Zn2Sn2PBiSb2 (space group C2) by WC (remark: doubtful: it includes the strain energy of another functional's geometry) => energy of mixing from Zn2Sn2PSb3 and Zn2Sn2PBi3 in the C2 structure -2.473 meV/atom
Ti4TaRu3Cu2 (space group R3m) by r2SCAN+rVV10 => density of states within about 0.2 eV of the Fermi level 0.590 states/eV per atom
MgRhPdGa (space group F-43m), neutral V_Rh center, 32-atom cell, from the pure elements by r2SCAN meta-GGA => formation energy 1.11 eV
SrVO3 (space group R-3m) by DFT (PBEsol) => volume 11.1 Å³/atom [observed: SrVO3 (Pm-3m): volume 11.35 Å³/atom (diffraction)]
BaPtZn (space group P6_3/mmc) by PET-OMat-S (machine-learned potential) => lowest optical phonon at the zone centre (negative if imaginary) 45.34 cm⁻¹
Y2RhPd (space group P4/mmm), Ni_Pd center, 1 in 8 by r2SCAN meta-GGA => lattice constant a 3.438 Å, lattice constant c 6.955 Å, mean distance from the doped site to its 8 nearest neighbours 2.984 Å, change in volume per atom -0.620 %
Y2SnTe4 (space group C2/m) by r2SCAN+D3(BJ)-ATM => hole mass (harmonic mean over directions) 0.619 m_e
Hg2SeTe (space group P-4m2), (100) face, 15.7 Å film by Stillinger-Weber (force field) => surface energy 0.46 J/m2
Sc3Rh4Zn (space group R-3m), (10-10) face, 3.8 Å film by DFT (PBEsol) => work function 3.82 eV
beta-iron disilicide, Li_Si center (site 1 of 2), 1 in 16 by r2SCAN+rVV10 (remark: doubtful: the moment doesn't fit the electron count, so bands are partly filled on this k-mesh) => net spin moment of the cell 2.852 μB, largest spin moment on one atom 1.560 μB
chalcopyrite CuAlS2 (space group I-42d), Se substituting for Al, 1 in 8 by DFT (PBEsol) => calculated widest gap near the Fermi level 0.734 eV, calculated gap between filled and empty levels 0.000 eV [observed: undoped CuAlS2 (chalcopyrite, I-42d): band gap 3.49 eV]
BiTaO4 (space group P-1), C substituting for O (site 2 of 8), 3.12% C by r2SCAN+rVV10 => net spin moment of the cell 2 μB, largest spin moment on one atom 1.142 μB
Pb7Se4Te3 (space group Cm), neutral Te_i center, 42-atom cell, from the pure elements by OFR2 (remark: doubtful: it includes the strain energy of another functional's geometry) => formation energy 1.66 eV
Nb6WPt (space group I4/mmm), (100) face, 11.4 Å film by HSE06 hybrid DFT => density of states within about 0.2 eV of the Fermi level 0.717 states/eV per atom
ZrHf2SeS5 (space group Cm) by SevenNet-0+D3(BJ) (machine-learned potential) => formation energy -1.61 eV/atom
LaAg3Sb2 (space group P-3m1), (10-10) surface, 4.0 Å film by HSE06 hybrid DFT (remark: doubtful: it includes the strain energy of another functional's geometry) => surface energy 0.85 J/m2
TiRu5Si4 (space group P4/mmm), (101) surface, 8.6 Å film by r2SCAN meta-GGA => surface energy 2.69 J/m2
SrPtAuSn2, (100) slab, about 9 Å thick (on the ordered crystal's own axes), with In for the outermost Sn by mBEEF => calculated band gap 0.00 eV
ScPtPdNi (space group Pmmm), Au substituting for Pd, 1 in 8 by DFT (PBEsol) => substitution energy 0.08 eV
V2NbTa2C5 (space group I4/mmm) by PET-OMat-S (machine-learned potential) => shear modulus (Hill average) 176.1 GPa, Young's modulus (Hill average) 440.2 GPa, elastic constant C11 530.8 GPa, elastic constant C12 221.0 GPa, elastic constant C13 139.7 GPa, elastic constant C33 583.3 GPa
Ta2WAlC2 (space group P3m1), neutral Al vacancy (next to 6 Al, 3 Ta and 3 W), 48-atom cell by HSE06 hybrid DFT => density of states within about 0.4 eV of the Fermi level 0.243 states/eV per atom
strontium hexafluorogermanate (space group Fm-3m), (110) face, 11.9 Å film by r2SCAN meta-GGA => ionization potential 8.53 eV
Mn4GaC2As (space group P-6m2) by DFT-LDA (remark: doubtful: it includes the strain energy of another functional's geometry) => formation energy -0.12 eV/atom
Li2AgMnCl6 (space group P1) by PBEsol+DMFT => largest lasting moment of a d shell in the paramagnet 4.179 μB, largest instantaneous moment of a d shell 4.263 μB
MgYNiCu (space group F-43m), (110) face, 11.4 Å film by DFT (PBEsol) => work function 3.29 eV
Mn2FeSi (space group I4/mmm), Al_Si center, 1 in 8 by DFT (PBEsol) (remark: doubtful) => lattice constant a 3.914 Å, lattice constant c 11.21 Å, mean distance from the doped site to its 8 nearest neighbours 2.455 Å, change in volume per atom 0.760 %
CaPtAuAl2 (space group P4/nmm), neutral Ca_Au center, 30-atom cell by DFT (PBEsol) => density of states within about 0.4 eV of the Fermi level 0.502 states/eV per atom
RhPt3Zn4 (space group P4/mmm) by SevenNet-0 (machine-learned potential) => shear modulus (Hill average) 17.49 GPa, Young's modulus (Hill average) 50.66 GPa, elastic constant C11 217.9 GPa, elastic constant C12 108.5 GPa, elastic constant C13 159.5 GPa, elastic constant C33 182.6 GPa
Ag5Al2 (space group R-3m), (10-11) surface, 12.5 Å film by DFT (PBEsol) => surface energy 1.12 J/m2
HfIr8 (space group I4/mmm), (100) face, 8.2 Å film by DFT-LDA => density of states within about 0.2 eV of the Fermi level 1.351 states/eV per atom
SnGeSi2O8 (space group P1) by DFT (PBEsol) (remark: doubtful) => hole mass (harmonic mean over directions) 4.177 m_e
germanium(IV) sulfide (space group I-42d), Ir_Ge center, 6.25% Ir by r2SCAN meta-GGA => net spin moment of the cell 1 μB, largest spin moment on one atom 0.403 μB